DFT results

## rock-salt TiC [Fm-3m]
DFT-PBEsol results
remark: without LO-TO splitting
highest zone-center phonon frequency: 540 cm⁻¹

## KN3 [R-3m]
DFT-PBEsol results
mean electron effective mass: 1.09 electron masses

## ZnSe, +0.75% biaxial strain in the (001) plane
DFT-PBE results
mean electron effective mass: 0.10 electron masses
lab value: unstrained ZnSe (zincblende, F-43m): electron mass = 0.145 m_e (300 K)

## rock-salt PbSe, at 8 GPa
DFT-PBEsol results
theoretical band gap: 0.00 eV
lab value: PbSe (Fm-3m) at ambient pressure: band gap = 0.26 eV (295 K, optical absorption edge)

## rock-salt KBr [Fm-3m]
PET-OMAD-S (machine-learned potential) results
volume: 35.1 Å³ per atom
lab value: volume = 35.94 Å³/atom (diffraction)

## SrAlGeH [P3m1], -1% biaxial strain in the (0001) plane
DFT-PBEsol results
theoretical smallest direct gap: 1.385 eV

## ScNi [Pm-3m], at 4 GPa
r2SCAN+rVV10 results
volume: 15.0 Å³ per atom
lab value: ScNi (Pm-3m) at ambient pressure: volume = 15.94 Å³/atom (diffraction)

## cubic BAs [F-43m], -0.8% biaxial strain in the (111) plane
optB88-vdW results
mean electron effective mass: 0.31 electron masses

## merenskyite (PdTe2), -0.8% biaxial strain in the (0001) plane
DFT-PBEsol results
density of states within about 0.2 eV of the Fermi level: 0.461 states/eV per atom
mean Fermi velocity: 7.190 10⁵ m/s
Drude plasma energy (mean over directions): 5.776 eV
Drude plasma energy (in the basal plane): 5.926 eV
Drude plasma energy (along c): 5.462 eV
resistivity times mean free path, ρλ (mean over directions): 12.76 10⁻¹⁶ Ω m²
lab value: PdTe2 (P-3m1): plasma energy = 4.5 eV (roughly, in the basal plane, at a low temperature, from the optical conductivity's spectral weight, on a single crystal); unstrained PdTe2 (P-3m1): plasma energy = 4.5 eV (in the basal plane, 10 K, infrared reflectivity)

## Cs2AgBiCl6 double perovskite [Fm-3m], at 4 GPa
DFT-PBEsol results
lowest optical phonon at the zone centre (negative if imaginary): -36.54 cm⁻¹

## beta-Sn [I41/amd], -1.6% biaxial strain in the (001) plane
PET-OMAD-S (machine-learned potential) results
lowest optical phonon at the zone centre (negative if imaginary): 45.12 cm⁻¹

## NbC [P-6m2], on the lattice of MoC
DFT-PBEsol results
resistivity at 300 K: 28.0 μΩ cm
lab value: unstrained NbC (cubic, Fm-3m): resistivity = 51 μΩ cm